Computed values

TPSS gives rock-salt cadmium(II) oxide (at p = 3 GPa) a mean atomic volume of 13.1 Å^3/atom. In experiments on CdO (Fm-3m) at ambient pressure, the volume is 12.94 Å³/atom (diffraction).
PET-OMat-S (machine-learned potential) gives BiCu2S3 (space group P2_1/c) ([100] axis strained uniaxially by +0.75%) a mean atomic volume of 22.2 Å^3/atom.
EAM (force field) gives Co2NiCu2 (space group R3m) (-1% biaxial strain in the (0001) plane) a mean atomic volume of 11.2 Å^3/atom.
DFT-PBE gives cinnabar-type cadmium telluride ((10-10)-plane biaxial strain: -1.5%) a mean atomic volume of 31.5 Å^3/atom. When unstrained CdTe (F-43m) is measured, the volume is 34.01 Å³/atom (diffraction).
PET-OMAD-S (machine-learned potential) predicts that SnTiBa2O6 (space group Pmm2) has a mean atomic volume of 13.4 Å^3/atom.
MACE-MPA-0 (machine-learned potential) predicts that NiFeMn (space group I4mm) has a mean atomic volume of 11.4 Å^3/atom.
GFN1-xTB (tight binding) predicts that ordered W0.5Mo0.5S2 (space group P-6m2) ([11-20] axis strained uniaxially by -2%) (remark: doubtful: it relaxed to a cell whose proportions differ from the given one's by over 8%) has a mean atomic volume of 17.1 Å^3/atom.
DFT-PBE predicts that CdCuGe2O6 (space group R3) has a mean atomic volume of 11.0 Å^3/atom.
DFT-r2SCAN predicts that beta-MoGe2 (space group I4/mmm) (+1% biaxial strain in the (001) plane) has a mean atomic volume of 15.2 Å^3/atom. In the lab, unstrained MoGe2 (Pnma) shows a volume of 15.65 Å³/atom (diffraction).
r²SCAN+D3(BJ) gives HfTiS4 (space group P-3m1) (+1% biaxial strain in the (0001) plane) a mean atomic volume of 21.0 Å^3/atom.
DFT-PBE predicts that WMoN2 (space group Pmm2) (+3% biaxial strain in the (010) plane) has a mean atomic volume of 10.7 Å^3/atom.
PET-MAD-S 1.6 (machine-learned potential) predicts that beta-HgS (space group F-43m) has a mean atomic volume of 26.2 Å^3/atom. When it is measured, the volume is 25.05 Å³/atom (diffraction).
DFT-r2SCAN predicts that cubic calcium titanium oxide (space group Pm-3m) has a mean atomic volume of 11.5 Å^3/atom. Experiment gives CaTiO3 (Pnma) a volume of 11.17 Å³/atom (298 K, diffraction).
PBE+D3(BJ)-ATM gives RbGeBr2I (space group P4/mmm) (at 4 GPa) a mean atomic volume of 31.1 Å^3/atom.
DFT-r2SCAN predicts that ThRb2F6 (space group P-62m) has a mean atomic volume of 17.3 Å^3/atom. Experiment gives it a volume of 17.29 Å³/atom (diffraction).
DFT-r2SCAN predicts that elpasolite InKRb2F6 ((001)-plane biaxial strain: +2.4%) has a mean atomic volume of 19.8 Å^3/atom. In the lab, unstrained InKRb2F6 (Fm-3m) shows a volume of 18.78 Å³/atom (298 K, diffraction).
PET-OMat-S (machine-learned potential) predicts that W3ZrSi4 (space group Pmm2) (remark: doubtful: it relaxed to a cell whose proportions differ from the given one's by over 8%) has a mean atomic volume of 15.9 Å^3/atom.
DFT (LDA) predicts that ordered In0.75Ga0.25Se0.75S0.25 (space group P3m1) ((0001)-plane biaxial strain: -1.5%) has a mean atomic volume of 25.9 Å^3/atom.
DFT-r2SCAN predicts that TiSiO4 (space group Ima2) (at 3 GPa) has a mean atomic volume of 16.9 Å^3/atom.
DFT (LDA) predicts that tantalum digermanide (space group I4/mmm) ([100] axis strained uniaxially by +3%) has a mean atomic volume of 15.7 Å^3/atom. Experiment gives unstrained TaGe2 (P6222) a volume of 15.79 Å³/atom (diffraction).
DFT-PBEsol predicts that TaInN2O (space group C2/m) (at p = 3 GPa) has a mean atomic volume of 11.9 Å^3/atom.
RPBE predicts that ordered GaP0.75As0.25 (space group R-3m) has a mean atomic volume of 18.7 Å^3/atom.
DFT-PBE gives BaSnSTe (space group Pmm2) a mean atomic volume of 35.8 Å^3/atom.
PET-OMat-S (machine-learned potential) predicts that GeSi2C3 (space group P3m1) has a mean atomic volume of 11.0 Å^3/atom.
AM05 predicts that iridium has a mean atomic volume of 14.0 Å^3/atom. When it is measured, the volume is 14.15 Å³/atom (diffraction).
DFT-PBEsol predicts that CdZnO2 (space group Cm) (-1% biaxial strain in the (001) plane) has a mean atomic volume of 13.6 Å^3/atom.
PET-OMat-S (machine-learned potential) gives ordered Hf0.5Zr0.5NbN2 (space group P2/m) ((001)-plane biaxial strain: -1.6%) a mean atomic volume of 11.3 Å^3/atom.
DFT-PBEsol predicts that In2CdMnCl6 (space group R3) has a mean atomic volume of 27.7 Å^3/atom.
DFT-r2SCAN predicts that K2TaNbO6 (space group P4mm) (+2% biaxial strain in the (001) plane) has a mean atomic volume of 13.1 Å^3/atom.
EAM (force field) gives Mo5W (space group P2/m) ([100] axis strained uniaxially by -0.5%) a mean atomic volume of 15.7 Å^3/atom.
DFT (LDA) predicts that ordered Ge0.125Si0.875 (space group P-43m) has a mean atomic volume of 20.0 Å^3/atom.
rev-vdW-DF2 predicts that WHf3Se2Te6 (space group P3m1) has a mean atomic volume of 27.7 Å^3/atom.